First-principles data

When Al3 Bi1 In1 P3 [P3m1] is calculated with r²SCAN+D3(BJ), the atomic volume is 24.0 Å³ per atom.
We ran DFT-PBEsol on As3 Mg2 Sb1 Sr4 [Cm] and found that its atomic volume is 29.3 Å³ per atom.
We ran DFT-PBEsol on Li5NBr2 [Immm] (at 4 GPa) and found that its atomic volume is 15.0 Å³ per atom.
We ran DFT-r2SCAN on Ba2HfSe4 [I4/mmm] and found that its atomic volume is 31.1 Å³ per atom.
We ran SCAN+rVV10 on Hg1 Se1 Sn1 [Cmme] and found that its atomic volume is 26.7 Å³ per atom.
We ran PET-OMat-S (machine-learned potential) on Al1 Cu3 [I4/mmm] and found that its atomic volume is 12.4 Å³ per atom.
When Au3 C6 Li2 Na1 [R32] is calculated with DFT (LDA), the atomic volume is 15.7 Å³ per atom.
We ran PET-OMAD-S+D3(BJ) (machine-learned potential) on copper trifluoride [R-3c] ((10-10) biaxial strain, ε = -1.2%) and found that its atomic volume is 11.3 Å³ per atom.
Experiment gives Bi2 O6 Sr1 (P-31m) a volume of 15.77 Å³/atom (diffraction). We ran DFT-PBEsol on Bi2 O6 Sr1 [P-31m] and found that its atomic volume is 16.0 Å³ per atom.
We ran DFT-r2SCAN on Ge3 N2 [R-3m] and found that its atomic volume is 13.1 Å³ per atom.
When As1 Ga4 N3 [P3m1] (under uniaxial strain of -3% in the [1-100] direction) is calculated with DFT-PBEsol, the atomic volume is 13.5 Å³ per atom.
When Be4 O1 Se3 [P-43m] is calculated with N12-SX, the atomic volume is 14.0 Å³ per atom.